Simulation summary

With HSE03, we obtain for AlYAg₂ (#225) a volume of 19.9 Å³ per atom.
Calculations on UPt₂Sn (#194) (under biaxial strain of +2.4% in the (0001) plane) with PET-OMat-S (machine-learned potential) (remark: doubtful: it relaxed to a cell whose proportions differ from the given one's by over 8%) yield a volume of 22.7 Å³ per atom.
With DFT-LDA, we obtain for D024 ZrPd3 (P63/mmc) a volume of 15.2 Å³ per atom. In the lab, ZrPd3 (P63/mmc) shows a volume of 15.74 Å³/atom (diffraction).
With PET-MAD-S 1.6 (machine-learned potential), we obtain for MoCu₈ (#139) a volume of 12.1 Å³ per atom.
With r2SCAN meta-GGA, we obtain for BaBe2ZnB2O6F2 (P-3) (at 2 GPa) a volume of 9.9 Å³ per atom.
Calculations on Zr₃TaC₄ (#221) with r2SCAN meta-GGA yield a volume of 12.5 Å³ per atom.
With PET-MAD-S 1.6 (machine-learned potential), we obtain for InI (Fm-3m) a volume of 41.9 Å³ per atom. As measured, InI (Cmcm) has a volume of 37.20 Å³/atom (diffraction).
Calculations on NbWMo (Cmme) (at 16 GPa) with r2SCAN meta-GGA yield a volume of 15.5 Å³ per atom.